Calculated properties

DFT-PBE run on L12 MnNi3, uniaxial strain ∥ [111]: -1% finished: electronic density of states near the Fermi level (within about 0.2 eV) = 1.014 states/eV per atom, spin polarization near the Fermi level = 1.71 %, largest local magnetic moment (spin contribution) = 3.225 μ_B, strain energy per atom = 1.131 meV/atom, uniaxial stress σ (positive in tension) = -3.216 GPa [expt.: unstrained MnNi3 (Cu3Au type, ordered, Pm-3m): ordered moment 3.18 μB (for Mn, 298 K, neutron diffraction)]
WC run on hexagonal Pd3Pt3GeSi2 (P-6) finished: electronic density of states near the Fermi level (within about 0.2 eV) = 0.207 states/eV per atom
HSE06@PBE run on akimotoite (MgSiO3), uniaxial strain ∥ [0001]: -1% finished: calculated band-gap energy = 8.05 eV [expt.: unstrained MgSiO3 (enstatite, Pbca): band gap 8.8 eV (300 K, normal-incidence specular reflectance)]
PET-OMat-S (machine-learned potential) run on anti-La2O3-type Mg3Sb2, +1.6% [0001] uniaxial strain, lateral dimensions fixed (remark: without LO-TO splitting) finished: highest Γ-point phonon frequency = 234 1/cm
vdW-DF2 run on L10 FePt (P4/mmm) finished: electronic density of states near the Fermi level (within about 0.2 eV) = 0.651 states/eV per atom, mean magnitude of the group velocity on the Fermi surface = 5.151 10⁵ m/s, spin polarization near the Fermi level = -43.77 %, largest local magnetic moment (spin contribution) = 2.963 μ_B [expt.: ordered moment 2.8 μB (for Fe, by neutron diffraction, on a bulk sample)]
PBE+D3(BJ) run on tetragonal MgZrO3 (P4mm) (remark: doubtful) finished: directionally averaged hole effective mass (harmonic mean) = 1.617 m_0
DFT (LDA) run on cubic ScFeTe3 (Pm-3m) finished: electronic density of states near the Fermi level (within about 0.2 eV) = 1.444 states/eV per atom, spin polarization near the Fermi level = -48.00 %, largest local magnetic moment (spin contribution) = 1.201 μ_B
PET-MAD-S 1.6 (machine-learned potential) run on matlockite-type BaFI (P4/nmm) finished: average volume per atom = 29.3 Å3/atom [expt.: volume 28.74 Å³/atom (diffraction)]
PW91 run on rhombohedral Sr2N (R-3m), uniaxial strain ∥ [0001]: +1.6% finished: calculated band-gap energy = 0.00 eV
DFT-PBE run on trigonal Ba2SrZr2SnO9 (P3m1), biaxially strained by +2% in the (0001) plane finished: CBM effective mass = 0.79 m_0
DFT-PBE run on tetragonal Pb3Zr2Se7 (I4/mmm) finished: calculated band-gap energy = 0.00 eV
DFT (LDA) run on rhombohedral B6N5As (R32) (remark: doubtful: it includes the strain energy of another functional's geometry) finished: E_form = -0.89 eV per atom
DFT-PBE run on orthorhombic WO3 (Pbca), uniaxial strain ∥ [001]: -1% finished: calculated smallest valence-to-conduction band gap at the same k-point = 1.353 eV [expt.: unstrained WO3 (P21/c): smallest direct gap 3.5 eV (direct optical gap, photoelectrochemical)]
MACE-MPA-0 (machine-learned potential) run on orthorhombic GaBAsSb (Pmm2) (remark: doubtful: it relaxed to a cell whose proportions differ from the given one's by over 8%) finished: average volume per atom = 20.5 Å3/atom
PET-MAD-S 1.6 (machine-learned potential) run on monoclinic HfWO5 (Pm) (remark: without LO-TO splitting) finished: highest Γ-point phonon frequency = 914 1/cm
revTPSS run on cubic MnCoNiGe (F-43m), using the MnRhNiGe cell parameters finished: magnetic moment = 1.42 μ_B/atom [expt.: unstrained MnCoNiGe (alloy, Fm-3m): saturation moment per atom 1.025 μB (5 K, magnetisation isotherm to 50 kOe)]